Calculated properties

hexagonal Co3Cu [P-6m2] by DFT (PBE) → energy of formation 0.1 eV/atom
TiBr3 [R-3], sheet, 1 layer by r2SCAN meta-GGA (remark: doubtful: it includes the strain energy of another functional's geometry) → energy of formation -1.6 eV/atom
rhombohedral BiSbSeTe2 [R3m], atomically thin sheet, layer number N = 1 by r²SCAN+D3(BJ) → energy of formation -0.2 eV/atom
SnO [Pmn21], sheet, 1 layer by DFT-LDA → energy of formation -1.2 eV/atom
tetragonal Cs2TiBrCl5 [I4mm] by DFT-LDA → energy of formation -2.1 eV/atom
orthorhombic In4Al4AsP3Bi4 [Imm2] by DFT (PBEsol) → energy of formation -0.1 eV/atom
trigonal BeMgO2 [P3m1] by r2SCAN meta-GGA (remark: doubtful: it includes the strain energy of another functional's geometry) → energy of formation -2.8 eV/atom
tetragonal YScN2 [P4/mmm] by r2SCAN meta-GGA (remark: doubtful: it includes the strain energy of another functional's geometry) → energy of formation -2.0 eV/atom
cubic aluminium nitride [F-43m] by DFT (PBE) (remark: doubtful: it includes the strain energy of another functional's geometry) → energy of formation -1.4 eV/atom; vs experiment: AlN (P63mc): formation enthalpy = -76.1 kcal/mol (298 K, dissociation pressure)
orthorhombic MoPtNi [Imm2] by PET-OMat-S (machine-learned potential) → energy of formation -0.3 eV/atom
Cd5Zn3S4Se4 [Cm] by r²SCAN+D4 (remark: doubtful: it includes the strain energy of another functional's geometry) → energy of formation -0.8 eV/atom
hexagonal Mg6Se2STe3 [P-62m] by DFT-LDA (remark: doubtful: it includes the strain energy of another functional's geometry) → energy of formation -1.0 eV/atom
hexagonal La2AgCuSi2 [P-6m2] by PBE+D3 (remark: doubtful: it includes the strain energy of another functional's geometry) → energy of formation -0.6 eV/atom
orthorhombic platinum digermanide (PtGe2) [Pnnm] by optB86b-vdW (remark: doubtful: it includes the strain energy of another functional's geometry) → energy of formation -0.3 eV/atom
Pd2GeSi [Pmn21] by DFT (PBE) → energy of formation -0.5 eV/atom
trigonal Fe6Sn3SiGe2 [P3m1] by LAK (remark: doubtful: it includes the strain energy of another functional's geometry) → energy of formation 0.3 eV/atom
Pd3P [Pnma] by DFT (PBEsol) → energy of formation -0.5 eV/atom
orthorhombic TiCrH [Amm2] by DFT (PBE) (remark: doubtful: it includes the strain energy of another functional's geometry) → energy of formation 0.0 eV/atom
monoclinic RuMoIr2Si8 [P2/m] by PET-OMAD-S (machine-learned potential) (remark: doubtful: it relaxed to a cell whose proportions differ from the given one's by over 8%) → energy of formation -0.4 eV/atom
triclinic Hf2SnSiO8 [P-1] by DFT (PBEsol) → energy of formation -2.8 eV/atom
trigonal mercury(II) selenide (HgSe) [P3221] by DFT (PBE) → energy of formation -0.2 eV/atom; vs experiment: HgSe (F-43m): formation enthalpy = -46 kJ/mol, or -0.24 eV/atom (298 K, thermochemical tables)
rutile hafnium(IV) oxide by r2SCAN meta-GGA (remark: doubtful: it includes the strain energy of another functional's geometry) → energy of formation -3.9 eV/atom; vs experiment: HfO2 (phase not stated): formation enthalpy = -271 kcal/mol (298 K)
rhombohedral Sn2GeSi [R3m] by DFT (PBE) → energy of formation 0.1 eV/atom
orthorhombic diantimony trisulfide (Sb2S3) [Pnma] by MACE-MPA-0+D3(BJ) (machine-learned potential) → energy of formation -0.4 eV/atom; vs experiment: formation enthalpy = -36 kcal/mol, or -0.312 eV/atom (298 K)